First-principles data

## rubidium tetrachlorocuprate(II) (#64)
rev-vdW-DF2 results
effective isotropic shear modulus μ: 8.09 GPa
tensile modulus (isotropic): 21.0 GPa
isotropic Poisson's ratio: 0.300
C$_{11}$: 45.2 GPa
C$_{12}$: 13.2 GPa
C$_{13}$: 12.9 GPa

## cubic lithium iodide
DFT (PBEsol) results
unit-cell edge length a: 5.903 angstrom
experiment: a = 6 Å (rock salt, X-ray diffraction)

## skutterudite Ru4PrP12
optB86b-vdW results
remark: 4f moments left out
net magnetization: 0.00 μB/atom

## L12 Mn3Ir (Pm-3m)
PBE0 results
unit-cell edge length a: 3.911 angstrom
experiment: a = 3.794 Å (γ', ordered Cu3Au type)

## L12 FeNi$_{3}$
MS2 results
atomic volume: 10.7 Å³ per atom
experiment: volume 11.14 Å³/atom (diffraction)

## CsSbSe$_{2}$ (#14)
AM05 results
unit-cell edge length a: 7.848 angstrom
lattice constant b: 10.193 angstrom
unit-cell edge length c: 7.492 angstrom
∠(a, c): 102.54 degrees

## rock-salt caesium hydride
PET-MAD (a learned potential that was trained on r2SCAN), at its own relaxed structure and not DFT's results
ΔH$_{f}$: -0.26 eV atom⁻¹
experiment: formation enthalpy -0.281 eV/atom (rock-salt, 298 K)

## tetragonal trilead tetraoxide
r2SCANh results
ΔH$_{f}$: -1.14 eV atom⁻¹
experiment: formation enthalpy -718.6 kJ/mol, or -1.064 eV/atom (298 K, Kubaschewski thermochemical tables)

## magnetoplumbite (lead hexaferrite)
DFT (r2SCAN) results
μ$_{spin}$(Fe): 3.83 μ_B

## cubic perovskite KMnF3 (Pm-3m)
vdW-DF-cx results
remark: in its own antiferromagnetic order
net magnetization: 0.00 μB/atom

## Ga$_{4}$S$_{7}$Sn (#7)
rev-vdW-DF2 results
atomic volume: 23.2 Å³ per atom
experiment: volume 22.91 Å³/atom (293 K, diffraction)

## zinc-blende ZnTe
r2SCAN-L results
calculated band gap: 1.57 eV
experiment: band gap 2.28 eV (298 K)

## GdFeO3-type barium zirconium trisulfide, on the r2SCAN+rVV10 structure
an optimally tuned hybrid with spin-orbit coupling results
calculated minimum vertical gap between the valence and conduction bands: 1.97 eV
experiment: band gap 1.81 eV (distorted perovskite, ceramic, 300 K, photoluminescence)

## Ca2MgSi2O7 (P-421m)
revPBE results
K$_{0}$: 76 GPa
experiment: bulk modulus 93.5 GPa (powder, synchrotron X-ray diffraction)

## 2H-molybdenum(IV) selenide (#194)
r2SCAN+D3 results
C$_{33}$: 52.2 GPa
C$_{44}$: 16.5 GPa
C$_{66}$: 70.3 GPa
experiment: C33 54.9 GPa (femtosecond pump-probe), C44 18.8 GPa (single crystal, micro-Brillouin light scattering), C66 71 GPa (single crystal, micro-Brillouin light scattering)

## potassium iodide (#225)
DFT (PBE) results
long-wavelength transverse optical (TO) phonon frequency: 87.8 cm⁻¹
experiment: zone-centre TO phonon 98.2 cm⁻¹

## hexagonal InSc$_{3}$ (#194)
rev-vdW-DF2 results
unit-cell edge length a: 6.354 angstrom
unit-cell edge length c: 5.173 angstrom
experiment: a = 6.421 Å (Ni3Sn type)

## andradite (Ca$_{3}$Fe$_{2}$O$_{12}$Si$_{3}$)
r2SCANh results
remark: in its own antiferromagnetic order
net magnetization: 0.00 μB/atom

## ilmenite nickel titanium trioxide
HSEsol results
optical permittivity ε$_{opt}$: 5.22

## rock-salt EuS (Fm-3m)
AM05 results
K$_{0}$: 58 GPa
experiment: bulk modulus 61.5 GPa (NaCl-type (B1), X-ray diffraction under pressure)

## LaRu4P12 (Im-3)
PBE+D3 results
ΔH$_{f}$: -0.79 eV atom⁻¹

## LBO (LBO), on the r2SCAN structure
r2SCAN0 results
calculated minimum vertical gap between the valence and conduction bands: 9.47 eV
experiment: band gap 7.75 eV (298 K, direct)

## Th3P4-type trihafnium tetranitride
optB86b-vdW results
calculated band gap: 1.08 eV
experiment: band gap 2.05 eV (soft X-ray absorption and emission spectroscopy)

## cubic CaZrO3 (Pm-3m)
PBE0 results
calculated minimum vertical gap between the valence and conduction bands: 6.09 eV

## rock-salt scandium(III) nitride
rev-vdW-DF2 results
ΔH$_{f}$: -2.13 eV atom⁻¹
experiment: formation enthalpy -285 kJ/mol (298 K)

## CsCl-type thallium monobromide
RPBE results
C$_{33}$: 28.3 GPa
C$_{44}$: 1.3 GPa
C$_{66}$: 1.3 GPa
experiment: C44 7.56 GPa (cubic, single crystal, 293 K)

## hauerite (MnS2) (Pa-3)
PBE+D3 results
unit-cell edge length a: 5.463 angstrom
experiment: a = 6.101 Å (pyrite, 301 K, X-ray diffraction)

## rock-salt barium monoselenide
PBE0 results
calculated minimum vertical gap between the valence and conduction bands: 3.75 eV
experiment: smallest direct gap 3.66 eV (NaCl type, single crystal, 2 K, direct gap at X point)

## pyrite-type manganese ditelluride
BEEF-vdW results
unit-cell edge length a: 6.989 angstrom
experiment: a = 6.94 Å (cP12)

## gadolinium hexaboride (#221)
vdW-DF2 results
unit-cell edge length a: 4.146 angstrom
experiment: a = 4.11 Å (powder, X-ray Rietveld refinement)

## 3C-carborundum
r2SCAN0 results
ΔH$_{f}$: -0.34 eV atom⁻¹
experiment: formation enthalpy -65.3 kJ/mol (β, cubic, 298 K)

## CdEuGeSe$_{4}$ (#40)
revPBE results
unit-cell edge length a: 11.023 angstrom
lattice constant b: 10.918 angstrom
unit-cell edge length c: 6.818 angstrom
experiment: a = 10.752, b = 10.627, c = 6.674 Å (293 K, X-ray diffraction, on the paper's own axes)